DFT results

Formula & Space group & Case & Theory & V/N [Å³/atom] & experiment \\
\hline
Cu2 Ni1 Sn1 & P4/mmm & -4.5% [110] uniaxial strain & rMS-RPBEl & 13.2 & unstrained Cu2 Ni1 Sn1 (Fm-3m): volume = 13.26 Å³/atom (diffraction) \\
Zn2Sb2O7 & C2/m & - & PET-OMat-S (machine-learned potential) & 15.0 & - \\
Ba2IrAu & R3m & - & LDA & 34.5 & - \\
Re1 Se4 Sn1 & P2/m & - & rev-vdW-DF2 & 23.2 & - \\
Ba4ZrSn2RuO12 & R-3m & - & PBEsol & 14.8 & - \\
ordered In₀.₂₅Al₀.₇₅As & P2/c & - & MACE-MPA-0 (machine-learned potential) & 19.7 & - \\
defect chalcopyrite CdAl₂Se₄ & I-4 & - & LDA & 24.5 & volume = 25.20 Å³/atom (diffraction) \\
Cr1 Mo1 O6 & P4/mmm & at 2.5 gigapascals & PBEsol & 12.5 & - \\
ordered BaHf₀.₅Zr₀.₅F₆ & C222 & - & PET-MAD-S 1.6 (machine-learned potential) & 14.9 & - \\
Mg2 O8 V3 & C2/m & (001) in-plane biaxial strain of +3% & PBEsol & 10.5 & - \\
Pd4In3Sn3 & P2/m & - & PET-OMat-S (machine-learned potential) & 21.2 & - \\
SrCuZnGe2 & I-4m2 & - & vdW-DF-C09 & 19.0 & - \\
Al2 As7 B3 Ga2 & R3m & at 10 gigapascals & PBEsol & 17.0 & - \\
I1 Na1 O6 Pt1 & P312 & - & PBEsol & 13.3 & - \\
B11 TiAg & - & - & HSE06 & 17.3 & TiAg (P4/mmm): volume = 17.17 Å³/atom (diffraction) \\
B1 Hf5 Sn3 & P6₃/mcm & - & r2SCAN & 19.6 & - \\
ZrTa3Pt2Ge4 & Cm & +1% uniaxial strain along [001] & PET-OMAD-S (machine-learned potential) & 16.6 & - \\
C2H6Hg & P21/c & at 1 GPa & rVV10 & 9.9 & - \\
HfTi3O8 & Cm & - & PBEsol & 12.0 & - \\
Al5 Ni2 Pt1 & I4/mmm & - & PBEsol & 13.2 & - \\
Al6 As5 B1 P2 & Imm2 & (001) in-plane biaxial strain of -0.5% & PET-MAD-S 1.6+D3(BJ) (machine-learned potential) & 20.4 & - \\
Cr10 W1 & C2/m & (010) in-plane biaxial strain of +1% & r2SCAN & 12.0 & - \\
NiGaSi2O6 & R3 & R3 order with 23% unlike pairs & r2SCAN & 10.1 & - \\
tetragonal PdF₂ & - & - & r2SCAN & 13.5 & volume = 13.87 Å³/atom (diffraction) \\